First-principles data

| compound | space group | case | theory | remark | calculated smallest valence-to-conduction band gap at the same k-point [eV] | measured |
|---|---|---|---|---|---|---|
| h-BN | P63/mmc | - | PBE0 | - | 5.607 | BN (hexagonal (layered), P63/mmc): smallest direct gap = 6.42 eV (film, 300 K, photocurrent excitation spectroscopy) |
| H4NF | P63mc | +0.5% biaxial strain in the (0001) plane | DFT-LDA | - | 6.365 | - |
| AlGaPAs | Pm, #6 | - | HSE06@PBE | - | 2.099 | - |
| AlB$_{3}$N$_{3}$P | Pmm2, #25 | - | PBE0@PBE | - | 3.246 | - |
| ordered MoSe$_{0.75}$Te$_{1.25}$ | Pm, #6 | - | rev-vdW-DF2 | - | 0.865 | - |
| CsCl-type CsBr | - | external pressure of 4 GPa | HSE06@PBE | - | 5.779 | CsBr (Pm-3m) at ambient pressure: band gap = 7.3 eV |
| CdSnO3 | Cm | - | HSE06@PBE | - | 1.845 | CdSnO3 (Pnma): band gap = 3.0 eV (powder) |
| ordered MgSe$_{0.5}$Te$_{0.5}$ | R3m, #160 | - | HSE06@PBE | - | 2.516 | - |
| quartz (SiO$_{2}$) | P3$_{1}$21, #152 | (0001) in-plane biaxial strain of -2.4% | revPBE | - | 6.333 | unstrained SiO2 (P42/mnm): optical gap = 8.75 eV (single crystal, 290 K, optical absorption threshold) |
| BiTeCl | - | sheet | HSE06+D3(BJ) | - | 2.525 | - |
| In5P4As | I-4m2 | +1.5% biaxial strain in the (001) plane | PW91 | doubtful: the gap is so narrow that the bands may be crossed or inverted | 0.017 | - |
| LaYO$_{3}$ | P3m1, #156 | external pressure of 5 GPa | GW (G0W0 from PBE) | - | 6.057 | - |
| ordered Sn$_{0.125}$Ge$_{0.125}$Si$_{0.75}$ | R3m, #160 | (0001) in-plane biaxial strain of +2.4% | DFT (PBEsol) | - | 0.314 | - |
| ordered Cs$_{0.5}$K$_{0.5}$Cl | Cmcm, #63 | - | PBE0@PBE | - | 6.726 | - |
| Cd$_{2}$Zn$_{6}$S$_{5}$Se$_{3}$ | P3m1, #156 | (11$\bar{2}$0) in-plane biaxial strain of +1.5% | HSE06@PBE | - | 1.536 | - |
| YSc$_{4}$GaN$_{6}$ | Cm, #8 | cell parameters taken from YSc$_{4}$InN$_{6}$ | DFT-LDA | - | 0.518 | - |
| c-BAs | - | - | hybrid DFT (HSE06) | - | 4.127 | smallest direct gap = 4.12 eV (298 K, ellipsometry) |
| AlB2N3 | P63mc | +1% biaxial strain in the (0001) plane | HSE06@PBE | - | 6.668 | - |
| ScInN2 | P4/mmm | +2% uniaxial strain along [001] | DFT (PBEsol) | - | 0.865 | - |
| KGe$_{3}$P$_{3}$ | Pmc2$_{1}$, #26 | (001) in-plane biaxial strain of +1.2% | BLYP+D3 | - | 1.260 | - |
| GeSb$_{2}$S$_{2}$Te$_{2}$ | - | nanosheet | HSE06@PBE | - | 0.613 | - |
| Ca2Sc2CAs2 | P-6m2 | - | DFT (r2SCAN) | - | 0.198 | - |
| HfPtS$_{2}$Se$_{2}$ | Pm, #6 | ε_[010] = -1%, uniaxial | HSE06@PBE | - | 1.258 | - |
| ordered Mg$_{0.5}$Cd$_{0.5}$Te | P$\bar{4}$m2, #115 | -2.4% axial strain along [001] at fixed cross-section | PBE+D3 | - | 1.446 | - |
| MoSeTe | P$\bar{6}$m2, #187 | - | DFT (r2SCAN) | - | 0.670 | - |
| InBNP | P3m1, #156 | (0001) in-plane biaxial strain of -1.6% | hybrid DFT (HSE06) | - | 0.647 | - |
| Na2O | Pn-3m | at 2 GPa | HSE06@PBE | - | 2.053 | - |
| HfZrO4 | I41/a | - | PBE0@PBE | - | 7.038 | - |
| PbTiO$_{3}$ | R3m, #160 | - | PBE0 | - | 4.147 | - |
| YGaAlN$_{3}$ | P2$_{1}$, #4 | ε_[010] = +1.6%, uniaxial | HSE06@PBE | - | 4.067 | - |
| YSc6InN8 | C2/m | - | SCAN | - | 0.814 | - |
| orthorhombic perovskite BaTiO$_{3}$ | - | (001) in-plane biaxial strain of -1.6% | hybrid DFT (HSE06) | - | 3.746 | unstrained BaTiO3 (P4mm): smallest direct gap = 3.05 eV (298 K, optical absorption) |